DFT results

DFT-r2SCAN run on Rh2InSn3 [Fmm2] finished: density of states within about 0.2 eV of the Fermi energy = 0.427 states/eV per atom
DFT (LDA) run on Rb2HgF5 [P4/mmm] finished: cell volume per atom = 18.3 Å3/atom
DFT-PBEsol run on CoNiGe4 [R-3m], under 5 GPa pressure finished: cell volume per atom = 14.3 Å3/atom
DFT-PBEsol run on chalcostibite CuSbS2 [Pnma], -1.6% biaxial strain in the (001) plane finished: cell volume per atom = 19.6 Å3/atom [expt.: unstrained CuSbS2 (Pnma): volume 20.69 Å³/atom (diffraction)]
DFT (LDA) run on Hg3S2Te [Imm2] (remark: without LO-TO splitting) finished: highest optical phonon frequency at Γ = 280 cm^-1
DFT-r2SCAN run on B4N3As [P3m1], +1.2% biaxial strain parallel to (0001) finished: cell volume per atom = 7.7 Å3/atom
DFT-PBEsol run on LiTaF6 [C2/m] finished: compression modulus = 11 GPa
GAM run on SrBi2S4 [R-3m] (remark: doubtful: it includes the strain energy of another functional's geometry) finished: formation energy from the elements = -0.68 eV per atom
DFT (LDA) run on ordered In0.5Ga0.5S0.25Te0.75 [P3m1] finished: cell volume per atom = 29.4 Å3/atom
r2SCAN+D3(BJ) run on ordered HfSi0.5Ge0.5O4 [C222] finished: average electron effective mass = 0.60 m₀
DFT (LDA) run on MgScAu2 [P6_3/mmc] finished: formation energy from the elements = -0.77 eV per atom
HSEsol run on Al3Ga2P3Se3 [Pmm2] finished: longitudinal wave speed c_L in a polycrystal = 5.333 km s⁻¹, transverse acoustic velocity v_T in polycrystalline form = 3.030 km s⁻¹, θ_D from the mean sound velocity = 358.1 K
WC run on Au3Zn [Cmmm], constrained to the Au3Ag lattice (remark: doubtful) finished: average Fermi velocity = 10.29 10⁵ m/s
DFT (LDA) run on HgGeS [P3m1], -2.4% biaxial strain parallel to (0001) finished: lowest optical phonon frequency at Γ (imaginary shown as negative) = 17.85 cm^-1
DFT (LDA) run on HgNi [Pm-3m] finished: cell volume per atom = 14.5 Å3/atom [expt.: HgNi (P4/mmm): volume 13.98 Å³/atom (diffraction)]
DFT-r2SCAN run on Al4AsTe3 [I4/mmm] finished: density of states within about 0.2 eV of the Fermi energy = 0.304 states/eV per atom
DFT-HSE06 run on HfZrN2O [I4mm] finished: calculated energy band gap = 2.85 eV
DFT-PBEsol run on MoIr3 [P6_3/mmc] finished: ρ(300 K) = 13.6 μΩ cm
DFT-r2SCAN run on TiPt4Al3 [I4/mmm] finished: cell volume per atom = 14.8 Å3/atom
DFT-PBEsol run on ordered BaSn0.5Ge0.5O3 [P2_1] finished: low-frequency dielectric constant = 11.8
MACE-MPA-0 (machine-learned potential) run on IrRhZnGa [F-43m] finished: formation energy from the elements = -0.48 eV per atom
LDA (VWN) run on Ba2CdTeO6 [R-3], +3.6% biaxial strain in the (0001) plane finished: calculated energy band gap = 0.95 eV [expt.: unstrained Ba2CdTeO6 (I4/m): band gap 3.3 eV (powder, diffuse reflectance)]
DFT-HSE06 run on YScIn2N4 [R-3m], under 5 GPa pressure finished: calculated energy band gap = 3.14 eV
DFT-r2SCAN run on NiCd2Zn3O6 [R3] finished: net magnetic moment μ = 0.17 μB per atom